DFT results

formula; space group; system; theory; remark; result; measured
TaTi₂Ru₃; P4/mmm, No. 123; -; PET-OMAD-S (machine-learned potential); -; bulk modulus K 219 GPa; -
NaHgPS4; I-4; -; PBEsol; without LO-TO splitting; maximum zone-center phonon frequency (no LO-TO splitting) 535 cm⁻¹; -
ScAlGa; I4/mmm, No. 139; -; PET-OMat-S (machine-learned potential); -; "C44 26.72 GPa; Poisson's ratio ν_H in the Hill approximation 0.290; speed of sound (longitudinal, polycrystalline) 5.662 km/s; polycrystalline shear wave velocity 3.081 km/s; θ_D^el 386.5 K"; -
TaHfMo₂P₄; Amm2, No. 38; -; PET-OMat-S (machine-learned potential); -; "Voigt–Reuss–Hill shear modulus 108.7 GPa; modulus of elasticity (Hill average) 272.4 GPa; Poisson's ratio ν_H in the Hill approximation 0.253; speed of sound (longitudinal, polycrystalline) 6.065 km/s; polycrystalline shear wave velocity 3.486 km/s; θ_D^el 460.6 K"; -
Ba5Ta4O15; P-3m1; +3% biaxial strain in the (0001) plane; HSEsol; -; theoretical lowest direct bandgap 4.268 eV; -
LaCuO₃; R3̄c, No. 167; -; LDA; -; volume per atom 11.1 Å³/atom; volume 11.54 Å³/atom (diffraction)
KRb₂BP₂; I4/mmm, No. 139; -; PET-OMat-S (machine-learned potential); doubtful: the cell is unstable against strain in DFT; "C11 22.33 GPa; C12 5.61 GPa; C13 12.91 GPa; C33 45.98 GPa; C44 -44.19 GPa"; -
ordered PbSi₀.₅Ge₁.₅; Cm, No. 8; at 2 GPa; PET-OMat-S (machine-learned potential); -; softest optical mode frequency at q = 0 (negative if unstable) 32.24 cm⁻¹; -
hcp Mg; P63/mmc; -; EAM (force field); -; volume per atom 22.8 Å³/atom; volume 23.24 Å³/atom (diffraction)
HfTi3S3Se5; Pm; -; r2SCAN+D3(BJ); -; "D_calc 5.186 g/cm3; mean distance to the closest neighbouring atom 2.488 Å; a-axis lattice constant 6.138 Å; lattice parameter b 3.546 Å; length of lattice vector c 11.96 Å; conventional unit cell angle β 90.10 degrees"; -
MgWPd₆; P4/mmm, No. 123; -; PET-OMAD-S (machine-learned potential); without LO-TO splitting; maximum zone-center phonon frequency (no LO-TO splitting) 254 cm⁻¹; -
θ-Al2O3; C2/m; -1% uniaxial strain along [010]; rigid-ion Morse (force field); -; "strain-induced change in total energy 0.877 meV/atom; uniaxial tensile stress (negative in compression) -3.202 GPa"; -
ZrGaAl; Pmma, No. 51; -; LDA; doubtful: it includes the strain energy of another functional's geometry; ΔH_f -0.48 eV/atom; -
YNi₂GeP; I4mm, No. 107; -; r²SCAN; -; volume per atom 14.9 Å³/atom; -
PtSn₂S₃Se₃; P3m1, No. 156; -; r2SCAN+rVV10; -; ΔH_f -0.49 eV/atom; -
CaCu2AlS4; I-42m; on the lattice of CaAg2AlS4; PBEsol+D3(BJ)+SOC; doubtful: the average over energy may be far from the value at the Fermi level itself, and can even change the other way; density of states N(E) averaged over approximately E_F ± 0.2 eV 0.378 states/eV per atom; -